compound	symmetry	theory	result	experiment
PbSb2O6-type SrSb2O6	P-31m	Boltzmann equation in r2SCAN	proportion of κ$_{L}$ due to wave-like phonon tunnelling at room temperature (Boltzmann equation, r2SCAN) 1.93 %; ratio of κ$_{L}$ in the most conductive direction to that in the least conductive at room temperature (Boltzmann transport, r²SCAN) 2.66; 300 K lattice thermal conductivity (LTC) in the lowest-κ direction from r2SCAN Boltzmann transport calculations 4.90 W/mK; r2SCAN BTE mode-averaged phonon linewidth normalized by frequency at room temperature 0.96 %; average κ$_{L}$ (r2SCAN, 300 K) 10.31 W/mK	-
hexagonal gallium mononitride	-	Boltzmann equation in r2SCAN	proportion of κ$_{L}$ due to wave-like phonon tunnelling at room temperature (Boltzmann equation, r2SCAN) 0.02 %; ratio of κ$_{L}$ in the most conductive direction to that in the least conductive at room temperature (Boltzmann transport, r²SCAN) 1.01; minimum over directions of the r2SCAN lattice thermal conductivity (LTC) at room temperature 230 W/mK; r2SCAN BTE mode-averaged phonon linewidth normalized by frequency at room temperature 0.17 %; lattice thermal conductivity (κ$_{xx}$ + κ$_{yy}$ + κ$_{zz}$)/3 at room temperature (r2SCAN, BTE) 230.30 W/mK	thermal conductivity = 230 W/(m K) (295 K)
CrPTe$_{3}$	C2/m, #12	Boltzmann equation in r2SCAN+rVV10	proportion of κ$_{L}$ due to wave-like phonon tunnelling at room temperature (Boltzmann equation, r2SCAN) 5.57 %; mean fractional phonon linewidth ⟨Γ/ω⟩ at room temperature from vdW-corrected r²SCAN 1.6 %	-
Y$_{2}$Si$_{2}$O$_{7}$ (YPS)	P2$_{1}$/m, #11	Boltzmann equation in r2SCAN	proportion of κ$_{L}$ due to wave-like phonon tunnelling at room temperature (Boltzmann equation, r2SCAN) 4.65 %; ratio of κ$_{L}$ in the most conductive direction to that in the least conductive at room temperature (Boltzmann transport, r²SCAN) 1.15; 300 K lattice thermal conductivity (LTC) in the lowest-κ direction from r2SCAN Boltzmann transport calculations 6.99 W/mK; r2SCAN BTE mode-averaged phonon linewidth normalized by frequency at room temperature 1.53 %; lattice thermal conductivity (κ$_{xx}$ + κ$_{yy}$ + κ$_{zz}$)/3 at room temperature (r2SCAN, BTE) 7.43 W/mK; isotropically averaged lattice contribution to the thermal conductivity for a crystallite size of 20 nm at room temperature (DFT, r2SCAN) 2.76 W/mK	Y2Si2O7 (C2/m): thermal conductivity = 6.5 W/(m K) (polycrystal, 295 K, TDTR on single grains)
Nd$_{3}$GaO$_{6}$	Cmc2$_{1}$, #36	Boltzmann equation in r2SCAN	proportion of κ$_{L}$ due to wave-like phonon tunnelling at room temperature (Boltzmann equation, r2SCAN) 7.52 %; ratio of κ$_{L}$ in the most conductive direction to that in the least conductive at room temperature (Boltzmann transport, r²SCAN) 1.52; minimum over directions of the r2SCAN lattice thermal conductivity (LTC) at room temperature 3.82 W/mK; r2SCAN BTE mode-averaged phonon linewidth normalized by frequency at room temperature 2.11 %; lattice thermal conductivity (κ$_{xx}$ + κ$_{yy}$ + κ$_{zz}$)/3 at room temperature (r2SCAN, BTE) 4.68 W/mK	-
ReTeSe	F$\bar{4}$3m, #216	Boltzmann equation in r2SCAN+rVV10	proportion of κ$_{L}$ due to wave-like phonon tunnelling at room temperature (Boltzmann equation, r2SCAN) 0.75 %; ratio of κ$_{L}$ in the most conductive direction to that in the least conductive at room temperature (Boltzmann transport, r²SCAN) 1.00; 300 K lattice thermal conductivity (LTC) in the lowest-κ direction from r2SCAN Boltzmann transport calculations 10.71 W/mK; r2SCAN BTE mode-averaged phonon linewidth normalized by frequency at room temperature 0.28 %; lattice thermal conductivity (κ$_{xx}$ + κ$_{yy}$ + κ$_{zz}$)/3 at room temperature (r2SCAN, BTE) 10.71 W/mK	-
clinopyroxene CaMgGe$_{2}$O$_{6}$	-	Boltzmann equation in r2SCAN	proportion of κ$_{L}$ due to wave-like phonon tunnelling at room temperature (Boltzmann equation, r2SCAN) 8.66 %; ratio of κ$_{L}$ in the most conductive direction to that in the least conductive at room temperature (Boltzmann transport, r²SCAN) 1.69; 300 K lattice thermal conductivity (LTC) in the lowest-κ direction from r2SCAN Boltzmann transport calculations 4.40 W/mK; r2SCAN BTE mode-averaged phonon linewidth normalized by frequency at room temperature 1.67 %; average κ$_{L}$ (r2SCAN, 300 K) 5.7 W/mK	-
SrLa$_{2}$Se$_{4}$	I$\bar{4}$2d, #122	Boltzmann equation in r2SCAN	proportion of κ$_{L}$ due to wave-like phonon tunnelling at room temperature (Boltzmann equation, r2SCAN) 14.91 %; ratio of κ$_{L}$ in the most conductive direction to that in the least conductive at room temperature (Boltzmann transport, r²SCAN) 1.01; 300 K lattice thermal conductivity (LTC) in the lowest-κ direction from r2SCAN Boltzmann transport calculations 1.43 W/mK; r2SCAN BTE mode-averaged phonon linewidth normalized by frequency at room temperature 1.65 %; average κ$_{L}$ (r2SCAN, 300 K) 1.44 W/mK	-
Mg2PbGeP4	I-4	Boltzmann equation in r2SCAN	proportion of κ$_{L}$ due to wave-like phonon tunnelling at room temperature (Boltzmann equation, r2SCAN) 1.00 %; ratio of κ$_{L}$ in the most conductive direction to that in the least conductive at room temperature (Boltzmann transport, r²SCAN) 1.01; 300 K lattice thermal conductivity (LTC) in the lowest-κ direction from r2SCAN Boltzmann transport calculations 12.35 W/mK; r2SCAN BTE mode-averaged phonon linewidth normalized by frequency at room temperature 0.80 %; lattice thermal conductivity (κ$_{xx}$ + κ$_{yy}$ + κ$_{zz}$)/3 at room temperature (r2SCAN, BTE) 12.45 W/mK	-
MgZnTeSe	R3m, #160	Boltzmann equation in r2SCAN+rVV10	proportion of κ$_{L}$ due to wave-like phonon tunnelling at room temperature (Boltzmann equation, r2SCAN) 0.45 %; ratio of κ$_{L}$ in the most conductive direction to that in the least conductive at room temperature (Boltzmann transport, r²SCAN) 1.34; 300 K lattice thermal conductivity (LTC) in the lowest-κ direction from r2SCAN Boltzmann transport calculations 11.13 W/mK; r2SCAN BTE mode-averaged phonon linewidth normalized by frequency at room temperature 0.87 %; lattice thermal conductivity (κ$_{xx}$ + κ$_{yy}$ + κ$_{zz}$)/3 at room temperature (r2SCAN, BTE) 13.68 W/mK	-
CsPt2Se3	R-3m	Boltzmann equation in r2SCAN	proportion of κ$_{L}$ due to wave-like phonon tunnelling at room temperature (Boltzmann equation, r2SCAN) 5.22 %; ratio of κ$_{L}$ in the most conductive direction to that in the least conductive at room temperature (Boltzmann transport, r²SCAN) 6.87; 300 K lattice thermal conductivity (LTC) in the lowest-κ direction from r2SCAN Boltzmann transport calculations 0.44 W/mK; mean phonon Γ/ω (r2SCAN, 300 K) 1.0 %; average κ$_{L}$ (r2SCAN, 300 K) 2.17 W/mK	-
SiSeS	P2$_{1}$/c, #14	Boltzmann equation in r2SCAN+rVV10	proportion of κ$_{L}$ due to wave-like phonon tunnelling at room temperature (Boltzmann equation, r2SCAN) 2.19 %; ratio of κ$_{L}$ in the most conductive direction to that in the least conductive at room temperature (Boltzmann transport, r²SCAN) 6.95; 300 K lattice thermal conductivity (LTC) in the lowest-κ direction from r2SCAN Boltzmann transport calculations 0.87 W/mK; r2SCAN BTE mode-averaged phonon linewidth normalized by frequency at room temperature 0.95 %; average lattice thermal conductivity at room temperature (r2SCAN+rVV10) 3.29 W/mK	-
Sc$_{2}$In$_{4}$O$_{9}$	P$\bar{3}$c1, #165	Boltzmann equation in r2SCAN	proportion of κ$_{L}$ due to wave-like phonon tunnelling at room temperature (Boltzmann equation, r2SCAN) 5.04 %; ratio of κ$_{L}$ in the most conductive direction to that in the least conductive at room temperature (Boltzmann transport, r²SCAN) 1.00; 300 K lattice thermal conductivity (LTC) in the lowest-κ direction from r2SCAN Boltzmann transport calculations 10.42 W/mK; mean phonon Γ/ω (r2SCAN, 300 K) 1.8 %; average κ$_{L}$ (r2SCAN, 300 K) 10.43 W/mK	-
RbNaTe	P4/nmm, #129	Boltzmann equation in r2SCAN+rVV10	proportion of κ$_{L}$ due to wave-like phonon tunnelling at room temperature (Boltzmann equation, r2SCAN) 3.00 %; ratio of κ$_{L}$ in the most conductive direction to that in the least conductive at room temperature (Boltzmann transport, r²SCAN) 1.54; 300 K lattice thermal conductivity (LTC) in the lowest-κ direction from r2SCAN Boltzmann transport calculations 1.39 W/mK; r2SCAN BTE mode-averaged phonon linewidth normalized by frequency at room temperature 2.00 %; lattice thermal conductivity (κ$_{xx}$ + κ$_{yy}$ + κ$_{zz}$)/3 at room temperature (r2SCAN, BTE) 1.89 W/mK	-
MgZn$_{3}$Te$_{4}$	I$\bar{4}$2m, #121	Boltzmann equation in r2SCAN+rVV10	proportion of κ$_{L}$ due to wave-like phonon tunnelling at room temperature (Boltzmann equation, r2SCAN) 0.71 %; ratio of κ$_{L}$ in the most conductive direction to that in the least conductive at room temperature (Boltzmann transport, r²SCAN) 1.03; 300 K lattice thermal conductivity (LTC) in the lowest-κ direction from r2SCAN Boltzmann transport calculations 12.75 W/mK; mean fractional phonon linewidth ⟨Γ/ω⟩ at room temperature from vdW-corrected r²SCAN 1.0 %; lattice thermal conductivity (κ$_{xx}$ + κ$_{yy}$ + κ$_{zz}$)/3 at room temperature (r2SCAN, BTE) 13.02 W/mK	-
Y$_{2}$Se$_{3}$ (diyttrium triselenide)	Fddd, #70	Boltzmann equation in r2SCAN+rVV10	proportion of κ$_{L}$ due to wave-like phonon tunnelling at room temperature (Boltzmann equation, r2SCAN) 6.53 %; ratio of κ$_{L}$ in the most conductive direction to that in the least conductive at room temperature (Boltzmann transport, r²SCAN) 1.08; 300 K lattice thermal conductivity (LTC) in the lowest-κ direction from r2SCAN Boltzmann transport calculations 3.43 W/mK; r2SCAN BTE mode-averaged phonon linewidth normalized by frequency at room temperature 0.94 %; lattice thermal conductivity (κ$_{xx}$ + κ$_{yy}$ + κ$_{zz}$)/3 at room temperature (r2SCAN, BTE) 3.54 W/mK	-
wurtzite cadmium(II) telluride	-	Boltzmann equation in r2SCAN+rVV10	proportion of κ$_{L}$ due to wave-like phonon tunnelling at room temperature (Boltzmann equation, r2SCAN) 1.47 %; ratio of κ$_{L}$ in the most conductive direction to that in the least conductive at room temperature (Boltzmann transport, r²SCAN) 1.07; 300 K lattice thermal conductivity (LTC) in the lowest-κ direction from r2SCAN Boltzmann transport calculations 3.78 W/mK; r2SCAN BTE mode-averaged phonon linewidth normalized by frequency at room temperature 2.98 %; lattice thermal conductivity (κ$_{xx}$ + κ$_{yy}$ + κ$_{zz}$)/3 at room temperature (r2SCAN, BTE) 3.86 W/mK; average lattice thermal conductivity at room temperature for a grain size of 20 nm (r2SCAN+rVV10) 1.23 W/mK	CdTe (sphalerite, F-43m): thermal conductivity = 5.85 W/(m K) (300 K)
BeZnSn$_{2}$As$_{4}$	I$\bar{4}$2m, #121	Boltzmann equation in r2SCAN+rVV10	proportion of κ$_{L}$ due to wave-like phonon tunnelling at room temperature (Boltzmann equation, r2SCAN) 0.46 %; ratio of κ$_{L}$ in the most conductive direction to that in the least conductive at room temperature (Boltzmann transport, r²SCAN) 1.24; 300 K lattice thermal conductivity (LTC) in the lowest-κ direction from r2SCAN Boltzmann transport calculations 17.68 W/mK; r2SCAN BTE mode-averaged phonon linewidth normalized by frequency at room temperature 0.50 %; average lattice thermal conductivity at room temperature (r2SCAN+rVV10) 20.5 W/mK	-
InGa$_{2}$Te$_{3}$	C2/m, #12	Boltzmann equation in r2SCAN+rVV10	proportion of κ$_{L}$ due to wave-like phonon tunnelling at room temperature (Boltzmann equation, r2SCAN) 1.00 %; ratio of κ$_{L}$ in the most conductive direction to that in the least conductive at room temperature (Boltzmann transport, r²SCAN) 8.16; 300 K lattice thermal conductivity (LTC) in the lowest-κ direction from r2SCAN Boltzmann transport calculations 0.93 W/mK; r2SCAN BTE mode-averaged phonon linewidth normalized by frequency at room temperature 0.90 %; lattice thermal conductivity (κ$_{xx}$ + κ$_{yy}$ + κ$_{zz}$)/3 at room temperature (r2SCAN, BTE) 3.93 W/mK	-
TlSbP2S6	P21	Boltzmann equation in r2SCAN+rVV10	proportion of κ$_{L}$ due to wave-like phonon tunnelling at room temperature (Boltzmann equation, r2SCAN) 20.69 %; ratio of κ$_{L}$ in the most conductive direction to that in the least conductive at room temperature (Boltzmann transport, r²SCAN) 1.48; 300 K lattice thermal conductivity (LTC) in the lowest-κ direction from r2SCAN Boltzmann transport calculations 0.47 W/mK; r2SCAN BTE mode-averaged phonon linewidth normalized by frequency at room temperature 3.87 %; lattice thermal conductivity (κ$_{xx}$ + κ$_{yy}$ + κ$_{zz}$)/3 at room temperature (r2SCAN, BTE) 0.56 W/mK	-
BaTa$_{2}$O$_{6}$ (barium metatantalate)	Cmcm, #63	Boltzmann equation in r2SCAN	proportion of κ$_{L}$ due to wave-like phonon tunnelling at room temperature (Boltzmann equation, r2SCAN) 24.45 %; ratio of κ$_{L}$ in the most conductive direction to that in the least conductive at room temperature (Boltzmann transport, r²SCAN) 3.32; 300 K lattice thermal conductivity (LTC) in the lowest-κ direction from r2SCAN Boltzmann transport calculations 1.69 W/mK; r2SCAN BTE mode-averaged phonon linewidth normalized by frequency at room temperature 3.27 %; average κ$_{L}$ (r2SCAN, 300 K) 3 W/mK	-
K$_{2}$NaInSb$_{2}$	Cmce, #64	Boltzmann equation in r2SCAN+rVV10	proportion of κ$_{L}$ due to wave-like phonon tunnelling at room temperature (Boltzmann equation, r2SCAN) 8.60 %; ratio of κ$_{L}$ in the most conductive direction to that in the least conductive at room temperature (Boltzmann transport, r²SCAN) 2.08; 300 K lattice thermal conductivity (LTC) in the lowest-κ direction from r2SCAN Boltzmann transport calculations 0.89 W/mK; r2SCAN BTE mode-averaged phonon linewidth normalized by frequency at room temperature 1.63 %; average lattice thermal conductivity at room temperature (r2SCAN+rVV10) 1.5 W/mK	-
Cu$_{2}$TiO$_{3}$	Cmc2$_{1}$, #36	Boltzmann equation in r2SCAN	proportion of κ$_{L}$ due to wave-like phonon tunnelling at room temperature (Boltzmann equation, r2SCAN) 15.31 %; ratio of κ$_{L}$ in the most conductive direction to that in the least conductive at room temperature (Boltzmann transport, r²SCAN) 1.48; 300 K lattice thermal conductivity (LTC) in the lowest-κ direction from r2SCAN Boltzmann transport calculations 1.53 W/mK; r2SCAN BTE mode-averaged phonon linewidth normalized by frequency at room temperature 3.99 %; average κ$_{L}$ (r2SCAN, 300 K) 2.01 W/mK	-
CaTi$_{4}$O$_{9}$	P4/n, #85	Boltzmann equation in r2SCAN	proportion of κ$_{L}$ due to wave-like phonon tunnelling at room temperature (Boltzmann equation, r2SCAN) 11.09 %; ratio of κ$_{L}$ in the most conductive direction to that in the least conductive at room temperature (Boltzmann transport, r²SCAN) 1.49; minimum over directions of the r2SCAN lattice thermal conductivity (LTC) at room temperature 4.10 W/mK; r2SCAN BTE mode-averaged phonon linewidth normalized by frequency at room temperature 1.46 %; lattice thermal conductivity (κ$_{xx}$ + κ$_{yy}$ + κ$_{zz}$)/3 at room temperature (r2SCAN, BTE) 5.44 W/mK	-
Ag$_{2}$B$_{2}$SeS$_{3}$	C2, #5	Boltzmann equation in r2SCAN	proportion of κ$_{L}$ due to wave-like phonon tunnelling at room temperature (Boltzmann equation, r2SCAN) 13.68 %; ratio of κ$_{L}$ in the most conductive direction to that in the least conductive at room temperature (Boltzmann transport, r²SCAN) 1.18; 300 K lattice thermal conductivity (LTC) in the lowest-κ direction from r2SCAN Boltzmann transport calculations 1.31 W/mK; r2SCAN BTE mode-averaged phonon linewidth normalized by frequency at room temperature 3.47 %; average κ$_{L}$ (r2SCAN, 300 K) 1.46 W/mK	-
Mg2SnSiN4	I-42m	Boltzmann equation in r2SCAN	proportion of κ$_{L}$ due to wave-like phonon tunnelling at room temperature (Boltzmann equation, r2SCAN) 0.31 %; ratio of κ$_{L}$ in the most conductive direction to that in the least conductive at room temperature (Boltzmann transport, r²SCAN) 1.27; minimum over directions of the r2SCAN lattice thermal conductivity (LTC) at room temperature 41.9 W/mK; r2SCAN BTE mode-averaged phonon linewidth normalized by frequency at room temperature 0.35 %; lattice thermal conductivity (κ$_{xx}$ + κ$_{yy}$ + κ$_{zz}$)/3 at room temperature (r2SCAN, BTE) 49.34 W/mK	-
AgGe$_{3}$Te$_{4}$	Pm, #6	Boltzmann equation in r2SCAN+rVV10	proportion of κ$_{L}$ due to wave-like phonon tunnelling at room temperature (Boltzmann equation, r2SCAN) 21.14 %; r2SCAN BTE mode-averaged phonon linewidth normalized by frequency at room temperature 3.64 %	-
Ge$_{4}$Se$_{3}$S	P$\bar{1}$, #2	Boltzmann equation in r2SCAN+rVV10	proportion of κ$_{L}$ due to wave-like phonon tunnelling at room temperature (Boltzmann equation, r2SCAN) 3.00 %; ratio of κ$_{L}$ in the most conductive direction to that in the least conductive at room temperature (Boltzmann transport, r²SCAN) 4.68; 300 K lattice thermal conductivity (LTC) in the lowest-κ direction from r2SCAN Boltzmann transport calculations 1.51 W/mK; r2SCAN BTE mode-averaged phonon linewidth normalized by frequency at room temperature 1.00 %; lattice thermal conductivity (κ$_{xx}$ + κ$_{yy}$ + κ$_{zz}$)/3 at room temperature (r2SCAN, BTE) 3.99 W/mK	-
Ag$_{2}$ZnIn$_{2}$S$_{5}$	Cm, #8	Boltzmann equation in r2SCAN	proportion of κ$_{L}$ due to wave-like phonon tunnelling at room temperature (Boltzmann equation, r2SCAN) 8.12 %; r2SCAN anisotropy ratio (max/min) of the lattice thermal conductivity κ$_{L}$ at room temperature 1.88; minimum over directions of the r2SCAN lattice thermal conductivity (LTC) at room temperature 1.03 W/mK; mean phonon Γ/ω (r2SCAN, 300 K) 2.9 %; lattice thermal conductivity (κ$_{xx}$ + κ$_{yy}$ + κ$_{zz}$)/3 at room temperature (r2SCAN, BTE) 1.43 W/mK	-
chalcopyrite lithium indium ditelluride	-	Boltzmann equation in r2SCAN+rVV10	proportion of κ$_{L}$ due to wave-like phonon tunnelling at room temperature (Boltzmann equation, r2SCAN) 1.54 %; ratio of κ$_{L}$ in the most conductive direction to that in the least conductive at room temperature (Boltzmann transport, r²SCAN) 1.33; 300 K lattice thermal conductivity (LTC) in the lowest-κ direction from r2SCAN Boltzmann transport calculations 3.99 W/mK; r2SCAN BTE mode-averaged phonon linewidth normalized by frequency at room temperature 1.32 %; average lattice thermal conductivity at room temperature (r2SCAN+rVV10) 4.43 W/mK	-
Rb2HgSnTe4	I-42m, No. 121	Boltzmann equation in r2SCAN	proportion of κ$_{L}$ due to wave-like phonon tunnelling at room temperature (Boltzmann equation, r2SCAN) 14.25 %; r2SCAN anisotropy ratio (max/min) of the lattice thermal conductivity κ$_{L}$ at room temperature 2.13; minimum over directions of the r2SCAN lattice thermal conductivity (LTC) at room temperature 0.39 W/mK; mean phonon Γ/ω (r2SCAN, 300 K) 4.7 %; lattice thermal conductivity (κ$_{xx}$ + κ$_{yy}$ + κ$_{zz}$)/3 at room temperature (r2SCAN, BTE) 0.54 W/mK	-
LiIn$_{5}$O$_{8}$	F$\bar{4}$3m, #216	Boltzmann equation in r2SCAN	proportion of κ$_{L}$ due to wave-like phonon tunnelling at room temperature (Boltzmann equation, r2SCAN) 2.86 %; ratio of κ$_{L}$ in the most conductive direction to that in the least conductive at room temperature (Boltzmann transport, r²SCAN) 1.00; 300 K lattice thermal conductivity (LTC) in the lowest-κ direction from r2SCAN Boltzmann transport calculations 11.72 W/mK; r2SCAN BTE mode-averaged phonon linewidth normalized by frequency at room temperature 1.45 %; average κ$_{L}$ (r2SCAN, 300 K) 11.7 W/mK	-